Simulation summary

vdW-DF-cx gives PbSnS<sub>3</sub> [Pm-3m, No. 221] (at 12 GPa) a volume of 22.0 Å³ per atom.
LDA predicts that ScCu<sub>2</sub>Zn [Fm-3m, No. 225] has a volume of 13.6 Å³ per atom.
AM05 gives CaTiO<sub>3</sub> [Amm2, No. 38] a volume of 11.6 Å³ per atom. Experimentally, CaTiO3 (Pnma) has a volume of 11.17 Å³/atom (diffraction).
PET-OMat-S (machine-learned potential) gives In<sub>3</sub>Ga<sub>4</sub>SbAs<sub>6</sub> [Cm, No. 8] (-2% biaxial strain in the (001) plane) a volume of 26.3 Å³ per atom.
PET-OMat-S+D3(BJ) (machine-learned potential) gives CN<sub>2</sub>OSe<sub>2</sub> [P2<sub>1</sub>2<sub>1</sub>2<sub>1</sub>, No. 19] (at 1 GPa) a volume of 16.7 Å³ per atom.
PBEsol predicts that Cs<sub>2</sub>TcF<sub>6</sub> [P-3m1, No. 164] has a volume of 18.3 Å³ per atom. Experiment gives it a volume of 18.66 Å³/atom (200 K, diffraction).
PET-OMAD-S (machine-learned potential) predicts that WAl5 [R32] (-2% biaxial strain in the (10-10) plane) has a volume of 14.8 Å³ per atom.
r²SCAN0 predicts that MgZn<sub>2</sub>SSe<sub>2</sub> [P3m1, No. 156] has a volume of 18.3 Å³ per atom.